First-principles data

crystal & symmetry & case & theory & remark & result & measured \\
\hline
WSSe & P3m1 & neutral $\mathrm{Se_{S}}$ (site 3 of 4), 36-atom host supercell, chemical potentials taken from the elemental phases & PBE+D3(BJ) & - & formation energy 0.53 eV & - \\
Al$_3$Ga$_2$InP$_2$N$_4$ & Cm & - & GGA-PBE & - & volume 15.0 Å³/atom & - \\
ZrHfCN & P3m1 & $\mathrm{S_{N}}$, substituted fraction x = 1/9 & LDA & - & substitution energy 1.81 eV & - \\
ZB gallium arsenide & - & neutral $\mathrm{As_{i}}$, 32-atom supercell & r²SCAN & - & largest spin moment on one atom 0.129 μB & - \\
Sr2HfZrO6 & P21/c & - & GGA-PBE & - & formation energy -3.32 eV/atom & - \\
beta1-ZnNi & - & neutral $\mathrm{v_{Zn}}$, zinc-rich, 32 atoms/cell & r2SCAN+rVV10 & doubtful: it includes the strain energy of another functional's geometry & formation energy 2.29 eV & - \\
Ge$_4$STe$_2$Se & Pm & - & PET-OMat-S (machine-learned potential) & doubtful: it includes the strain energy of another functional's geometry & energy of mixing from Ge4SSe3 and Ge4STe3 in the Pm structure 19.37 meV/atom & - \\
(11$\bar{2}$0)-oriented ordered In$_{0.5}$Al$_{0.5}$Sb surface & R3m & thickness t = 11.1 Å & HSE06@PBE & - & computed band gap 1.03 eV & - \\
(1 0 0)-oriented NiIrGeSi surface & Pmn2$_1$ & thickness t = 7.1 Å & GGA-PBE & - & work function 4.72 eV & - \\
TiNbSi4 & Pmma & (100) surface, 5.4 Å film & PET-MAD-S 1.6 (machine-learned potential) & - & surface energy 1.89 J/m2 & - \\
GaAlN2 & R3m & (11-20) surface, 6.3 Å film & LDA & doubtful: it includes the strain energy of another functional's geometry & surface energy 2.30 J/m2 & - \\
lithium arsenide & P6$_3$/mmc & - & GGA-PBEsol & - & lattice constant a 4.357 Å; lattice constant c 7.778 Å; density 2.486 g/cm³; mean distance from As to its 11 nearest neighbours 2.700 Å & a = 4.39, c = 7.81 Å (Na3As type), density 2.42 g/cm³ (hexagonal, calculated from crystal structure) \\
(1 0 0)-oriented rutile molybdenum dioxide surface & P4$_2$/mnm & thickness t = 6.9 Å & GGA-PBEsol & - & work function 4.53 eV & MoO2 (P21/c): work function 5.9 eV (photoemission spectroscopy) \\
CdCuBe$_4$ & F$\bar{4}$3m & neutral $\mathrm{v_{Be}}$, 24-atom supercell & GGA-PBE & - & mean outward shift of the defect site's first shell of neighbours 0.012 Å; largest shift of a host atom 0.104 Å & - \\
ordered Sn$_{0.25}$Si$_{0.25}$Ge$_{0.5}$ & Pm & $\mathrm{Sb_{Ge}}$ (site 4 of 6), 16.7% Sb-doped & PBE+rVV10L & - & density of states within about 0.4 eV of the Fermi level 0.256 states/eV per atom & - \\
beta-yttrium disilicate & C2/m & - & GGA-PBEsol & - & volume 13.0 Å³/atom & volume 12.92 Å³/atom (280 K, diffraction) \\
(0 0 1)-oriented bcc gold surface & - & thickness t = 8.3 Å & r²SCAN & - & density of states within about 0.2 eV of the Fermi level 0.301 states/eV per atom & - \\
α-cristobalite SiO2 & P41212 & (100) surface, 7.6 Å film & PBE+D3 & doubtful: it includes the strain energy of another functional's geometry & surface energy 0.60 J/m2 & SiO2 (phase not stated): mean surface energy 0.3 J/m² \\
ordered Mg$_{0.75}$Zn$_{0.25}$O & Pm$\bar{3}$m & neutral $\mathrm{v_{Zn}}$, 32-atom supercell & HSE & doubtful: the moment doesn't fit the electron count, so bands are partly filled on this k-mesh & computed widest gap near the Fermi level 4.471 eV; computed gap between filled and empty levels 0.000 eV; net spin moment of the cell 0.750 μB; largest spin moment on one atom 0.053 μB & - \\
zinc-blende germanium carbide & - & $\mathrm{N_{C}}$, substituted fraction x = 1/16 & GGA-PBEsol & - & computed widest gap near the Fermi level 1.260 eV; computed gap between filled and empty levels 0.000 eV & - \\
MgGeO3 & Cm & - & MACE-MPA-0 (machine-learned potential) & - & bulk modulus 108 GPa & MgGeO3 (ilmenite, R-3): bulk modulus 195 GPa \\
GaInSbP & R3m & - & GGA-PBE & doubtful: the cell and its end members may not have kept one structure & energy of mixing from InGaP2 and InGaSb2 in the R3m structure 6.148 meV/atom & - \\
(0 1 0)-oriented AlInScN$_3$ surface & Imm2 & thickness t = 4.5 Å & GGA-PBEsol & - & ionization potential 4.38 eV & - \\
SnCaSr & Pnma & $\mathrm{Y_{Sr}}$, 12.5% Y-doped & GGA-PBEsol & - & lattice constant a 8.114 Å; lattice constant b 5.107 Å; lattice constant c 9.567 Å; mean distance from the doped site to its 11 nearest neighbours 3.640 Å; change in volume per atom -2.242 % & - \\